DFT results

When Ga₄TeSe₂S (#156) is calculated with PBE+D3(BJ), the minimum optical phonon frequency ω_min at the Γ point (imaginary modes negative) is 19.84 cm^-1. When CuAlSn₂O₆ (#146) is calculated with MACE-MPA-0 (machine-learned potential), the minimum optical phonon frequency ω_min at the Γ point (imaginary modes negative) is 63.68 cm^-1. We ran GGA-PBEsol on CuPt-ordered GaP₀.₅As₀.₅ (fixed Al₂PAs cell) and found that its minimum optical phonon frequency ω_min at the Γ point (imaginary modes negative) is 69.53 cm^-1. We ran GGA-PBEsol on calcite-type indium borate ((0001) biaxial strain, ε = -1.5%) and found that its minimum optical phonon frequency ω_min at the Γ point (imaginary modes negative) is 140.6 cm^-1, its direction-averaged optical dielectric constant is 3.650, its static refractive index n(0) averaged over directions is 1.911 and its n_e − n_o is -0.111. As measured, unstrained InBO3 (R-3c) has a refractive index of 1.8733 (at 643.8 nm, in the basal plane, minimum-deviation prism). We ran DFT-LDA on ordered InP₀.₅As₀.₅ (#115) ((100) biaxial strain, ε = -2%) and found that its minimum optical phonon frequency ω_min at the Γ point (imaginary modes negative) is 52.84 cm^-1. When YScInN₃ (#107) is calculated with GGA-PBE, the minimum optical phonon frequency ω_min at the Γ point (imaginary modes negative) is 86.17 cm^-1. We ran GGA-PBEsol on MgScS2I (I-4m2) (on the lattice of MgScSe2I) and found that its minimum optical phonon frequency ω_min at the Γ point (imaginary modes negative) is 39.77 cm^-1. When SrTi₂SnS₆ (#123) is calculated with PET-OMAD-S (machine-learned potential), the minimum optical phonon frequency ω_min at the Γ point (imaginary modes negative) is -142.3 cm^-1. We ran GGA-PBE on Mg₂CdZnTe₄ (#6) and found that its minimum optical phonon frequency ω_min at the Γ point (imaginary modes negative) is 33.00 cm^-1 and its direction-averaged optical dielectric constant is 6.888. We ran MACE-MPA-0 (machine-learned potential) on Lu4Sb2O (I4/mmm) (remark: doubtful: it relaxed to a cell whose proportions differ from the given one's by over 8%) and found that its minimum optical phonon frequency ω_min at the Γ point (imaginary modes negative) is -111.1 cm^-1. When wurtzite boron phosphide (+1.5% strain applied along the [11-20] axis) is calculated with GFN1-xTB (tight binding), the minimum optical phonon frequency ω_min at the Γ point (imaginary modes negative) is 190.7 cm^-1. When ZnCdHgSe₃ (#156) is calculated with GGA-PBEsol, the minimum optical phonon frequency ω_min at the Γ point (imaginary modes negative) is 23.66 cm^-1. When InGaN2 (P3m1) is calculated with GGA-PBEsol, the minimum optical phonon frequency ω_min at the Γ point (imaginary modes negative) is 64.85 cm^-1. When NaSr₂AsI₂ (#187) is calculated with PET-MAD-S 1.6 (machine-learned potential), the minimum optical phonon frequency ω_min at the Γ point (imaginary modes negative) is 33.86 cm^-1. We ran GGA-PBEsol on zirconium silicate (#216) and found that its minimum optical phonon frequency ω_min at the Γ point (imaginary modes negative) is 49.05 cm^-1, its direction-averaged optical dielectric constant is 2.317, its static refractive index n(0) averaged over directions is 1.522 and its n_e − n_o is 0.000. In the lab, ZrSiO4 (zircon, I41/amd) shows an electronic permittivity of 3.84 (at optical frequencies, approximate), a refractive index of 1.96 (at 589 nm, average over directions) and a size of the birefringence of 0.055 (single crystal, visible). When Ru3Si (Fm-3m) is calculated with PET-OMat-S (machine-learned potential), the minimum optical phonon frequency ω_min at the Γ point (imaginary modes negative) is 138.7 cm^-1. We ran PET-OMAD-S (machine-learned potential) on ordered Mg₀.₇₅Zn₀.₂₅O (#221) (shear strain of +1.2% between the [001] and [110] directions) and found that its minimum optical phonon frequency ω_min at the Γ point (imaginary modes negative) is 188.6 cm^-1. When ZrPtS₄ (#12) (-1.6% strain applied along the [001] axis) is calculated with rVV10, the minimum optical phonon frequency ω_min at the Γ point (imaginary modes negative) is -110.4 cm^-1. When Pb3Hg3S2Se4 (P4mm) is calculated with PET-MAD-S 1.6 (machine-learned potential), the minimum optical phonon frequency ω_min at the Γ point (imaginary modes negative) is -44.71 cm^-1. We ran PET-OMat-S+D3(BJ) (machine-learned potential) on lithium gallium nitride (#141) and found that its minimum optical phonon frequency ω_min at the Γ point (imaginary modes negative) is -128.2 cm^-1. When SnAl₂HfO₆ (#123) is calculated with r2SCAN+rVV10, the minimum optical phonon frequency ω_min at the Γ point (imaginary modes negative) is -221.1 cm^-1. We ran PET-OMat-S (machine-learned potential) on ZrTiVSi3 (Amm2) and found that its minimum optical phonon frequency ω_min at the Γ point (imaginary modes negative) is 164.4 cm^-1. When ordered Sn₀.₂₅Si₀.₂₅Ge₀.₅ (#156) is calculated with GFN1-xTB (tight binding), the minimum optical phonon frequency ω_min at the Γ point (imaginary modes negative) is 29.69 cm^-1. We ran GFN1-xTB (tight binding) on HfGeSi₄N₈ (#216) and found that its minimum optical phonon frequency ω_min at the Γ point (imaginary modes negative) is 133.9 cm^-1.